Task: estimate the hybrid DFT (HSE06) result for BaFe2C2 (space group I4/mmm) (+1.5% biaxial strain in the (001) plane) (remark: without LO-TO splitting).
Answer: highest zone-center phonon frequency 591 cm⁻¹

Q: What does DFT (PBEsol) give for Ga2Li2SeTe3 (space group C2, no. 5) (remark: without LO-TO splitting)?
A: The highest zone-center phonon frequency is 345 cm⁻¹.

Q: What does SG4 give for cubic perovskite BZO (remark: without LO-TO splitting)?
A: The highest zone-center phonon frequency is 505 cm⁻¹.
When BaZrO3 (Pm-3m) is measured, the highest zone-centre phonon is 516 cm⁻¹ (cubic perovskite, single crystal, infrared reflectivity with Kramers-Kronig analysis).

Q: What does DFT (PBEsol) give for Zr2Al (space group I4/mcm) (remark: without LO-TO splitting)?
A: The highest zone-center phonon frequency is 383 cm⁻¹.

Task: estimate the DFT (PBEsol) result for Mg2SiO4 (space group Cmc21) (at 5 GPa) (remark: without LO-TO splitting).
Answer: highest zone-center phonon frequency 897 cm⁻¹
In the lab, Mg2SiO4 (spinel, Fd-3m) at ambient pressure shows a highest zone-centre phonon of 837 cm⁻¹ (powder, micro-Raman).

Task: estimate the hybrid DFT (HSE06) result for InAl3N2P2 (space group P3m1) (remark: without LO-TO splitting).
Answer: highest zone-center phonon frequency 720 cm⁻¹

Q: What does DFT (r2SCAN) give for YbHgSn (space group P63mc) (+2% biaxial strain in the (0001) plane) (remark: without LO-TO splitting)?
A: The highest zone-center phonon frequency is 126 cm⁻¹.

Task: estimate the MACE-MPA-0+D3(BJ) (machine-learned potential) result for GeCu2O4 (space group C2/c) (+2.4% uniaxial strain along [100], other dimensions held) (remark: without LO-TO splitting).
Answer: highest zone-center phonon frequency 647 cm⁻¹